DFT results

crystal & symmetry & system & method & remark & result & experiment \\
\hline
pyrite-type ruthenium disulfide & #205 & +1.5% (001) biaxial strain, out-of-plane dimension fixed & PET-OMat-S (machine-learned potential) & - & energy relative to the unstrained cell 9.126 meV/atom; mean in-plane stress, positive in tension 6.296 GPa & - \\
rhombohedral RuFe3C4 & #146 & -2.25% (11-20) biaxial strain, out-of-plane dimension fixed & DFT (LDA) & - & mean distance to the nearest neighbour 1.870 Å; shortest distance from Ru to its first shell of neighbours 1.944 Å; longest distance from Ru to its first shell of neighbours 2.019 Å & - \\
orthorhombic Ag3CuIn8 & #21 & -3% equibiaxial strain in (001) & DFT (r2SCAN) & - & mean in-plane stress, positive in tension -5.077 GPa & - \\
tetragonal Y2PtZn & #123 & -0.5% equibiaxial strain in (001) & DFT (PBE) & - & lowest optical phonon at the zone centre (negative if imaginary) 82.99 cm⁻¹ & - \\
rhombohedral YbPbTe2 & #166 & - & SevenNet-0 (machine-learned potential) & without LO-TO splitting & top optical phonon 110 cm⁻¹ & - \\
CaCdLi10 & P6/mmm & - & DFT (LDA) & doubtful & density of states within about 0.4 eV of the Fermi level 0.511 states/eV per atom & - \\
Bi2Se3 & - & sheet, +1% biaxial strain in its plane & DFT (PBE) & - & calculated band gap 0.76 eV & - \\
rhombohedral InCrO3 & #161 & +2% equibiaxial strain in (11-20) & DFT (PBE) & - & volume 11.5 Å³ per atom & - \\
cubic SrTiO3 & Pm-3m & started as Pmmm & GW (G0W0@PBE) & - & calculated smallest direct gap 3.734 eV & smallest direct gap 3.75 eV (perovskite, ellipsometry) \\
Zn4S3Se & Pm & +1.5% uniaxial strain along [001] & HSE06@PBE & - & calculated band gap 2.84 eV & - \\
tetragonal Ge2CO2 & #119 & - & PBE+D3 & - & hole mass (harmonic mean over directions) 0.681 m_e; shear modulus (Hill average) 53.64 GPa; Young's modulus (Hill average) 130.4 GPa; elastic constant C11 311.4 GPa; elastic constant C12 -0.12 GPa & - \\
WC-type molybdenum mononitride & #187 & - & r²SCAN+rVV10 & doubtful: it includes the strain energy of another functional's geometry & energy relative to the P63mc structure 95.17 meV/atom & - \\